{"formula": "Ba2HfGeO6", "sg": "P4/mmm", "xc": "optB86b-vdW", "ΔH_f [eV/atom]": -3.0}
{"formula": "NbPt", "sg": "Pm-3m", "observed": "NbPt (phase not stated): band gap = 0 eV (a metal, no gap)", "xc": "WC", "theoretical band gap [eV]": 0.0}
{"formula": "CsCN", "sg": "R3m", "observed": "CsCN (cubic, Pm-3m): density = 3.34 g/cm³ (298 K)", "xc": "DFT-HSE06", "volumetric mass density [g/cc]": 3.361, "average nearest-neighbour interatomic distance [Å]": 1.867, "a [Å]": 5.870, "c-axis lattice parameter [Å]": 7.895, "mean distance between the cesium site and the 8 closest atoms [Å]": 3.441}
{"formula": "MgCo4Ga3", "sg": "P4/mmm", "xc": "rVV10", "elastic modulus C33 [GPa]": 232.7, "elastic modulus C44 [GPa]": 105.9, "VRH Poisson's ratio": 0.261, "polycrystalline longitudinal elastic wave velocity v_l [km/s]": 5.832, "polycrystalline transverse sound velocity [km/s]": 3.317, "θ_D from the mean sound velocity [K]": 474.3}
{"formula": "Ba4Ge3O10", "sg": "I4/mmm", "xc": "SevenNet-0 (machine-learned potential)", "bulk modulus B [GPa]": 110}
{"formula": "Ca8BiAsTe4Br2", "sg": "C222", "xc": "PET-OMat-S (machine-learned potential)", "G_VRH [GPa]": 21.71, "modulus of elasticity (Hill average) [GPa]": 53.73, "VRH Poisson's ratio": 0.237, "polycrystalline longitudinal elastic wave velocity v_l [km/s]": 3.878, "polycrystalline transverse sound velocity [km/s]": 2.276, "θ_D from the mean sound velocity [K]": 237.7}
{"formula": "BaCaMg4Sb4", "sg": "Cmmm", "xc": "LAK", "remark": "doubtful: it includes the strain energy of another functional's geometry", "ΔH_f [eV/atom]": -0.6}
{"formula": "Mg3Cd2HgTe6", "sg": "Cm", "xc": "PET-MAD-S 1.6 (machine-learned potential)", "lowest ω_opt(Γ) (< 0 if imaginary) [1/cm]": 22.40}
{"formula": "Ca2VInAl2S8", "sg": "P-42m", "xc": "DFT-r2SCAN", "elastic modulus C44 [GPa]": 13.18, "maximum local spin moment [μ_B]": 1.811, "VRH Poisson's ratio": 0.296, "polycrystalline longitudinal elastic wave velocity v_l [km/s]": 4.838, "polycrystalline transverse sound velocity [km/s]": 2.603, "θ_D from the mean sound velocity [K]": 303.9}
{"formula": "Ba6InBiSb", "sg": "P-6", "xc": "SevenNet-0 (machine-learned potential)", "volume per atom [A^3/atom]": 45}
{"formula": "Ti3Ru4Zn", "sg": "R-3m", "xc": "PET-OMat-S (machine-learned potential)", "remark": "without LO-TO splitting", "ω_max(Γ) [1/cm]": 263}
{"formula": "Sb2Se5", "sg": "C2/m", "case": "at the lattice parameters of As2Se5", "xc": "rev-vdW-DF2", "average nearest-neighbour interatomic distance [Å]": 2.623, "mean distance between the antimony site and the 3 closest atoms [Å]": 2.616}
{"formula": "MnTiF6", "sg": "P-1", "case": "-3% biaxial strain in (010), no Poisson relaxation", "xc": "PBEsol+DMFT", "largest persistent d-electron local moment in the paramagnet [μ_B]": 4.890, "largest instantaneous d-shell moment m_inst [μ_B]": 4.900}
{"formula": "MgYAu2", "sg": "Amm2", "xc": "OFR2", "volume per atom [A^3/atom]": 21}
{"formula": "CH4N2O", "sg": "P21212", "xc": "HSE06+BSE", "E_b^exc of the direct-exciton ground state [eV]": 2.934, "E_opt (first bright exciton) [eV]": 5.044, "589 nm refractive index with excitonic contributions included": 1.706}
{"formula": "FePt4Ni4", "sg": "I4/mmm", "xc": "PET-OMat-S (machine-learned potential)", "ΔH_f [eV/atom]": -0.1}
{"formula": "Co3PdNi4", "sg": "C2/m", "case": "under biaxial strain of -1% in the (100) plane", "xc": "SevenNet-0 (machine-learned potential)", "strain-induced change in total energy [meV/atom]": 1.391, "average in-plane stress (tensile positive) [GPa]": -1.975}
{"formula": "Fe4Pt5Ni", "sg": "P4/mmm", "xc": "EAM (force field)", "remark": "without LO-TO splitting", "ω_max(Γ) [1/cm]": 238}
{"formula": "Pb2CaB6O12", "sg": "R-3", "case": "-0.75% biaxial strain in the (0001) plane", "xc": "r2SCAN+rVV10", "a [Å]": 7.002, "c-axis lattice parameter [Å]": 17.07, "volumetric mass density [g/cc]": 4.891, "average nearest-neighbour interatomic distance [Å]": 1.510, "shortest bond length from B to its first coordination sphere [Å]": 1.330, "longest B–neighbour distance in the first coordination sphere [Å]": 1.399}
{"formula": "WSi4C5", "sg": "P3m1", "xc": "AM05", "DOS near E_F (about ±0.2 eV) [states/eV per atom]": 0.173}
{"formula": "TaW4Cr4", "sg": "I4/mmm", "case": "at 6 GPa", "xc": "DFT-r2SCAN", "volume per atom [A^3/atom]": 14}
{"formula": "CIn4Cl6O", "sg": "R3m", "xc": "rVV10", "volume per atom [A^3/atom]": 30}
{"formula": "Hf2Ta6SiGe3", "sg": "C2", "xc": "DFT-PBEsol", "remark": "doubtful: two programs disagree under PBEsol", "k at 589 nm": 2.967}
{"formula": "Ti2P2O9", "sg": "P2_1/c", "case": "[010] axis strained uniaxially by +0.8%", "xc": "DD-RSH-CAM", "theoretical band gap [eV]": 7.4}
{"formula": "Heusler Co2MnGa", "sg": "Fm-3m", "xc": "SCAN", "remark": "doubtful: it includes the strain energy of another functional's geometry", "E − E(P4/mmm, form 1) [meV/atom]": -63.49}
{"formula": "Fe8Co4GaGe3", "sg": "P-43m", "xc": "DFT-PBEsol", "ΔH_f [eV/atom]": -0.2}
{"formula": "ordered Si0.375Ge0.625O2", "sg": "P1", "case": "1.5 GPa", "xc": "SevenNet-0 (machine-learned potential)", "volume per atom [A^3/atom]": 13}
{"formula": "CaCuO2", "sg": "P2_1/m", "case": "4 GPa", "xc": "DFT (LDA)", "DOS near E_F (about ±0.2 eV) [states/eV per atom]": 0.253}
{"formula": "SrBiO3", "sg": "P2_1/c", "case": "+3% biaxial strain in (010), no Poisson relaxation", "xc": "DFT-r2SCAN", "median of the energy distribution of optical transitions [eV]": 3.676, "strain-induced change in total energy [meV/atom]": 20.84, "average in-plane stress (tensile positive) [GPa]": 7.037}
{"formula": "PdPtCu4Zn6", "sg": "I4/mmm", "xc": "DFT-PBEsol", "remark": "without LO-TO splitting", "ω_max(Γ) [1/cm]": 227}
{"formula": "KCdCO3F", "sg": "P-6m2", "case": "1.5 GPa", "observed": "KCdCO3F (P-6m2) at ambient pressure: optical gap = 5.46 eV (powder, UV-vis diffuse reflectance)", "xc": "DFT-PBEsol", "theoretical band gap [eV]": 2.0}
{"formula": "Cr2As", "sg": "Fm-3m", "xc": "DFT-r2SCAN", "remark": "not the ground state; doubtful", "ΔH_f [eV/atom]": 0.1}